{"compound": "CuBO₂", "space_group": "P2₁/c, monoclinic", "method": "DFT-PBEsol", "V/N [Å3/atom]": 11}
{"compound": "C (carbon)", "space_group": "R3̄, rhombohedral", "method": "GFN1-xTB (tight binding)", "V/N [Å3/atom]": 5, "experimental value": "C (Fd-3m): volume 5.67 Å³/atom (323 K, diffraction)"}